Within DFT-PBE, Sr₂PbTiO₆ (space group I4/m, no. 87) (remark: without LO-TO splitting) is found to have a top optical phonon of 690 cm⁻¹.
Within PET-OMAD-S (machine-learned potential), TaNbC2 (space group P-6m2) (at 20 GPa) (remark: without LO-TO splitting) is found to have a top optical phonon of 716 cm⁻¹.
Within MACE-MPA-0+D3(BJ) (machine-learned potential), HfZrTi2Se8 (space group Pm) (remark: without LO-TO splitting) is found to have a top optical phonon of 235 cm⁻¹.
A nanosheet of InGaSe₂ (+2% uniaxial strain along the shortest lattice vector) was studied in PET-OMat-S+D3(BJ) (machine-learned potential) (remark: without LO-TO splitting), where its top optical phonon equals 260 cm⁻¹.
Within SevenNet-l3i5 (machine-learned potential), Cu2AlGaO4 (space group P-3m1) (remark: without LO-TO splitting) is found to have a top optical phonon of 760 cm⁻¹.
Within MACE-MPA-0 (machine-learned potential), BaMgBiCl (space group P4/nmm, no. 129) (remark: without LO-TO splitting) is found to have a top optical phonon of 271 cm⁻¹.
Within DFT-PBEsol, LiAsF6 (space group R-3) (-1% uniaxial strain along [11-20]) (remark: without LO-TO splitting) is found to have a top optical phonon of 666 cm⁻¹. Experiment gives unstrained LiAsF6 (R-3) a highest zone-centre phonon of 712 cm⁻¹ (powder, infrared absorption).
Within rev-vdW-DF2, Ge₃Si (space group P-4m2, no. 115) (-1% strain applied along the [001] axis) (remark: without LO-TO splitting) is found to have a top optical phonon of 383 cm⁻¹.
HoAgSe2 (space group I41/amd) was studied in MACE-MPA-0 (machine-learned potential) (remark: without LO-TO splitting), where its top optical phonon equals 156 cm⁻¹.
GaAlS3 (space group R-3) was studied in DFT-PBEsol (remark: without LO-TO splitting), where its top optical phonon equals 395 cm⁻¹.
Within PBE+D3(BJ), AlBNP (space group P-6m2, no. 187) (under biaxial strain of +1.5% in the (0001) plane, other dimensions fixed) (remark: without LO-TO splitting) is found to have a top optical phonon of 967 cm⁻¹.
L10 AuCu (space group P4/mmm, no. 123) (-1% biaxial strain parallel to (001)) was studied in DFT-r2SCAN (remark: without LO-TO splitting), where its top optical phonon equals 193 cm⁻¹.
Within DFT-PBE, In2GaAs3 (space group Imm2) (+1% biaxial strain in the (001) plane) (remark: without LO-TO splitting) is found to have a top optical phonon of 234 cm⁻¹.
Within MACE-MPA-0 (machine-learned potential), YPdZnAl (space group F-43m, no. 216) (remark: without LO-TO splitting) is found to have a top optical phonon of 209 cm⁻¹.
Within SevenNet-0 (machine-learned potential), FeCoF₄ (space group Cmmm, no. 65) (-2.4% strain applied along the [010] axis) (remark: without LO-TO splitting) is found to have a top optical phonon of 459 cm⁻¹.
GaAs was studied in PBEsol+D3(BJ) (remark: without LO-TO splitting), where its top optical phonon equals 273 cm⁻¹. Experiment gives it a highest zone-centre phonon of 268.2 cm⁻¹ (far-infrared ellipsometry).